DFT results

PET-OMat-S (machine-learned potential) run on molybdenum diphosphide (MoP2) (space group C2/m), uniaxial strain ∥ [001]: -1.2% finished: energy relative to the unstrained cell = 1.679 meV/atom, uniaxial stress, positive in tension = -2.861 GPa
SevenNet-l3i5 (machine-learned potential) run on ordered In0.5Ga0.5Se0.25Te0.75 (space group R3m), biaxial ε∥ = -3.6%, (0001) plane finished: volume = 26.7 Å³/atom
GGA-PBEsol run on ordered Cu2CdSn0.5Si0.5SSe3 (space group Cm), uniaxial strain ∥ [001]: +1% finished: energy relative to the unstrained cell = 0.407 meV/atom, uniaxial stress, positive in tension = 0.641 GPa
DFT-LDA run on sodium lithium zirconium fluoride (NaLiZrF6) (space group P312), lattice parameters set to NaLiTiF6 values (remark: doubtful) finished: electron effective mass = 4.61 m_e
r²SCAN run on HgZn3S4 (space group P3m1), -2% biaxial strain in the (0001) plane finished: hole mass (harmonic mean over directions) = 0.509 m_e, energy relative to the unstrained cell = 6.937 meV/atom, mean in-plane stress, positive in tension = -2.706 GPa
HSE run on Hg2SnS2Te (space group I4/mmm), at 4.5 GPa finished: computed band gap = 0.00 eV
MACE-MPA-0 (machine-learned potential) run on lead cadmium sulfide (Pb3CdS4) (space group I4/mmm) finished: formation energy = -0.50 eV/atom
SevenNet-l3i5 (machine-learned potential) run on titanium platinum silicide (TiPtSi) (space group P-62m) finished: bulk modulus = 183 GPa
WC run on cesium hexachloroantimonate(V) (CsSbCl6) (space group R-3m) (remark: doubtful: it includes the strain energy of another functional's geometry) finished: formation energy = -1.13 eV/atom
mBJ run on rubidium ytterbium selenide (RbYbSe2) (space group R-3m), biaxial ε∥ = +1%, (0001) plane (remark: 4f levels left out) finished: computed band gap = 3.18 eV
GGA-PBEsol run on WTe2F (space group R-3m) finished: formation energy = -0.29 eV/atom
SevenNet-l3i5 (machine-learned potential) run on aluminium niobate (AlNbO4) (space group P21212), biaxial ε∥ = -0.5%, (100) plane finished: energy relative to the unstrained cell = 0.493 meV/atom, mean in-plane stress, positive in tension = -1.501 GPa
MS-PBEl run on Sc-Ta-Al compound ScTa2Al4 (space group I4/mmm) (remark: doubtful: it includes the strain energy of another functional's geometry) finished: formation energy = -0.35 eV/atom
DD-PBE0+SOC run on C5F2BrI2N (space group P21/c) finished: computed smallest direct gap = 4.930 eV
r2SCAN+D4 run on ordered HgSe0.75S0.25 (space group P-1) finished: computed band gap = 1.30 eV
MS1 run on ordered Mg0.5Zn0.5Al2O4 (space group F-43m), at 8 GPa finished: volume = 9.2 Å³/atom
PET-OMat-S (machine-learned potential) run on Mo2IrAg2Pt3 (space group Pmm2), -3% uniaxial strain along [001] finished: volume = 15.5 Å³/atom
BEEF-vdW run on Ti2Fe2Rh2ZnAl (space group P-4m2) finished: computed band gap = 0.00 eV
r²SCAN run on WMo (space group Fd-3m) finished: lattice constant a = 6.319 Å, density = 14.73 g/cm³, mean distance to the nearest neighbour = 2.736 Å
vdW-DF-cx run on mercury lead sulfide (HgPb4S5) (space group R-3m) finished: formation energy = -0.65 eV/atom
MACE-MPA-0+D3(BJ) (machine-learned potential) run on ordered Cd0.2Hg0.6Zn0.2Te (space group R3m) finished: shear modulus (Hill average) = 12.99 GPa, Young's modulus (Hill average) = 35.23 GPa, elastic constant C11 = 62.69 GPa, elastic constant C12 = 31.78 GPa, elastic constant C13 = 26.99 GPa, elastic constant C33 = 69.61 GPa
DFT-LDA run on CdGaSbTe (space group R3m) (remark: doubtful: it includes the strain energy of another functional's geometry) finished: formation energy = -0.21 eV/atom
r2SCAN-L run on B2 CoGa (space group Pm-3m), uniaxial strain ∥ [001]: +2.4% finished: mean Fermi velocity = 2.803 10⁵ m/s, energy relative to the unstrained cell = 1.773 meV/atom, uniaxial stress, positive in tension = 1.082 GPa
DFT-LDA run on TaS2 (space group R3m), at 6 GPa finished: computed band gap = 0.00 eV
r²SCAN run on Y-Mn-Ni compound YMnNi4 (space group F-43m) finished: formation energy = -0.33 eV/atom
r²SCAN run on Sr2Cu3O5 (space group Immm), -2.25% biaxial strain in the (001) plane, other dimensions held finished: density of states within about 0.2 eV of the Fermi level = 0.344 states/eV per atom, mean in-plane stress, positive in tension = -7.821 GPa
r²SCAN run on ordered SnS0.25Se0.5Te0.25 (space group R3m), lattice parameters set to Ge4SSe2Te values finished: density of states within about 0.2 eV of the Fermi level = 0.146 states/eV per atom
r2SCAN+D3(BJ) run on tetradymite (Bi2Te2S) finished: volume = 31.8 Å³/atom [expt.: volume = 32.29 Å³/atom (diffraction)]
GGA-PBEsol run on indium pyrosilicate (In2Si2O7) (space group C2/m), at 3 GPa finished: volume = 11.8 Å³/atom [expt.: In2Si2O7 (C2/m) at ambient pressure: volume = 11.89 Å³/atom (300 K, diffraction)]
HSE run on Al3N2As (space group Cmc21), biaxial ε∥ = +2.25%, (001) plane finished: volume = 13.8 Å³/atom
EAM (force field) run on NiAgCu6 (space group Pmm2) finished: bulk modulus = 120 GPa
Stillinger-Weber (force field) run on ordered Hg0.375Zn0.625S0.625Se0.375 (space group P3m1), biaxial ε∥ = +0.5%, (0001) plane finished: volume = 22.9 Å³/atom